Compound & Space group & Case & lab value & Functional & Result \\
\hline
Ga5AlP3As3 & P1 & - & - & HSE03 & theoretical widest gap near the Fermi level 1.790 eV; theoretical gap between filled and empty levels 1.790 eV \\
ZrTiO4(100) slab & Pmn2_1 & 7.9 Å thick film & bulk ZrTiO4 (alloy, Pbcn): band gap = 3.65 eV (diffuse reflectance at room temperature) & DFT (PBE) & theoretical band gap 3.79 eV \\